First-principles data

monoclinic zinc diarsenide, Hg atom occupying a Zn lattice site (site 2 of 2), 1/16 substitution; r2SCAN; a-axis lattice constant: 9.317 Å; cell parameter along the b axis: 7.704 Å; unit-cell parameter c: 8.044 Å; mean dopant–neighbour distance over the 4 closest atoms: 2.635 Å; volumetric strain based on volume per atom: 1.028 %
CaH12O6Cl2 (P321); HSE06; a-axis lattice constant: 7.881 Å; unit-cell parameter c: 4.027 Å; vs observed: a = 7.86 Å
monoclinic Mg$_2$HfZrN$_4$ (P2/m); r2SCAN; a-axis lattice constant: 5.445 Å; cell parameter along the b axis: 3.197 Å; unit-cell parameter c: 5.538 Å
orthorhombic Rb$_2$GeAs$_2$ (Ibam); r2SCAN; a-axis lattice constant: 7.326 Å; cell parameter along the b axis: 13.96 Å; unit-cell parameter c: 6.608 Å
UPTe (I4/mmm); PBEsol; a-axis lattice constant: 4.014 Å; unit-cell parameter c: 16.50 Å; density ρ: 9.909 g cm⁻³; average distance from each atom to its closest neighbor: 2.838 Å; minimum atomic pair distance r$_{min}$: 2.708 Å; vs observed: a = 4.1, c = 17.026 Å (UGeTe type)
hexagonal MoWS$_2$Te$_2$ (P$\bar{6}$m2); rev-vdW-DF2; a-axis lattice constant: 3.336 Å; unit-cell parameter c: 13.30 Å
AgGaOS (P21/c); PBEsol; a-axis lattice constant: 9.232 Å; cell parameter along the b axis: 5.336 Å; unit-cell parameter c: 5.921 Å; density ρ: 5.224 g cm⁻³; average distance from each atom to its closest neighbor: 2.091 Å; β (conventional cell): 100.4 deg
trigonal Ba$_3$InSb$_2$O$_9$ (P$\bar{3}$m1); r2SCAN; a-axis lattice constant: 5.911 Å; unit-cell parameter c: 7.237 Å
InCrO2 (R-3m), Mg substituting for Cr, 1 in 7; r2SCAN; a-axis lattice constant: 3.002 Å; unit-cell parameter c: 19.41 Å; mean dopant–neighbour distance over the 6 closest atoms: 2.070 Å; volumetric strain based on volume per atom: -0.319 %
ScGe (Cmcm), As substituting for Ge, 25% As; r2SCAN; a-axis lattice constant: 3.898 Å; cell parameter along the b axis: 10.16 Å; unit-cell parameter c: 3.854 Å; mean dopant–neighbour distance over the 9 closest atoms: 2.838 Å; volumetric strain based on volume per atom: 0.152 %
In8P4As3Sb (P3m1); r2SCAN; a-axis lattice constant: 4.275 Å; unit-cell parameter c: 28.20 Å
monoclinic Pb$_4$Sn$_3$S$_7$ (Cm); PBEsol; a-axis lattice constant: 7.141 Å; cell parameter along the b axis: 4.126 Å; unit-cell parameter c: 23.70 Å
β-B$_3$Si, Br atom occupying a B lattice site (site 4 of 4), 1/48 substitution; HSE06; a-axis lattice constant: 8.509 Å; cell parameter along the b axis: 12.50 Å; unit-cell parameter c: 6.275 Å; mean dopant–neighbour distance over the 6 closest atoms: 2.368 Å; volumetric strain based on volume per atom: 3.056 %
orthorhombic Y$_3$WO$_7$ (C222$_1$), Se atom occupying an O lattice site (site 2 of 5), 1/28 substitution; r2SCAN; a-axis lattice constant: 7.340 Å; cell parameter along the b axis: 10.59 Å; unit-cell parameter c: 7.553 Å; mean dopant–neighbour distance over the 2 closest atoms: 2.459 Å; volumetric strain based on volume per atom: 0.743 %
KMnF3, (100) film, about 9 Å thick; PBEsol (remark: not the ground state); a-axis lattice constant: 5.896 Å; cell parameter along the b axis: 8.343 Å; average distance from each atom to its closest neighbor: 2.145 Å; vertical distance between the top and bottom atoms: 7.872 Å
delta-MoN (P63mc), Cr substituting for Mo (site 1 of 2), 1 in 16; r2SCAN; a-axis lattice constant: 5.724 Å; unit-cell parameter c: 5.604 Å; mean dopant–neighbour distance over the 6 closest atoms: 2.115 Å; volumetric strain based on volume per atom: -1.054 %
tetragonal platinum(II) sulfide, Mg atom occupying a Pt lattice site, with 12.5% magnesium; HSE06; a-axis lattice constant: 3.523 Å; unit-cell parameter c: 6.117 Å; mean dopant–neighbour distance over the 4 closest atoms: 2.469 Å; volumetric strain based on volume per atom: 2.030 %
monoclinic In$_4$Al$_3$As$_6$Sb (Cm); r2SCAN; a-axis lattice constant: 7.340 Å; cell parameter along the b axis: 4.238 Å; unit-cell parameter c: 24.34 Å
K2AgBr5 (I4mm); HSE06; a-axis lattice constant: 7.854 Å; unit-cell parameter c: 8.806 Å; density ρ: 3.580 g cm⁻³; average distance from each atom to its closest neighbor: 2.827 Å; average bond length from Ag to its 4 closest atoms: 2.505 Å
Zr4V2C3N3 (P3m1), Ni substituting for V (next to 3 C and 3 N), 1 in 6; PBEsol; a-axis lattice constant: 3.197 Å; unit-cell parameter c: 15.11 Å; mean dopant–neighbour distance over the 6 closest atoms: 2.308 Å; volumetric strain based on volume per atom: 0.594 %
Sr4Bi2O (I4/mmm); r2SCAN; a-axis lattice constant: 5.030 Å; unit-cell parameter c: 17.55 Å; density ρ: 5.866 g cm⁻³; average distance from each atom to its closest neighbor: 2.889 Å; average bond length from Bi to its 9 closest atoms: 3.531 Å; vs observed: a = 4.995 Å (single crystal, 298 K, single-crystal X-ray diffraction)
rhombohedral CdZn$_6$S$_7$ (R3m), Hg atom occupying a Zn lattice site (site 2 of 6), 1/18 substitution; r2SCAN; a-axis lattice constant: 3.868 Å; unit-cell parameter c: 66.78 Å; mean dopant–neighbour distance over the 4 closest atoms: 2.533 Å; volumetric strain based on volume per atom: 1.367 %
tetragonal VIr$_2$Zn (P4/mmm); r2SCAN; a-axis lattice constant: 2.822 Å; unit-cell parameter c: 6.873 Å
triclinic Fe$_3$Co$_3$Ni (P1); PBEsol; a-axis lattice constant: 2.418 Å; cell parameter along the b axis: 3.935 Å; unit-cell parameter c: 8.261 Å